Crystal	Space group	Case	Functional	Formation energy [eV/atom]	experiment
rhombohedral Sn₂AsBr	R3̄m	spin polarization neglected	r2SCAN+rVV10	-0.31	-
hexagonal TlFeO₂	P6̄2c	-	DFT-r2SCAN	-1.27	-
triclinic CdGaAsO	P1	-	r2SCAN+rVV10	-0.94	-
trigonal MgZrAs₂Se₆	P3̄m1	-	r2SCAN+rVV10	-0.81	-
hexagonal Li₅Ni₄N₄	P6̄m2	-	DFT-r2SCAN	-0.21	-
brannerite UTi₂O₆	-	-	r2SCAN+U	-3.44	formation enthalpy = -2978 kJ/mol, or -3.429 eV per atom (for the composition U₀.₉₇Ti₂.₀₃O₆, at 298 K, by oxide melt solution calorimetry)
MnCo3	Fm-3m	-	DFT-r2SCAN	-0.10	-
orthorhombic LuMn₄Si₃	Cmcm	-	DFT-r2SCAN	-0.42	-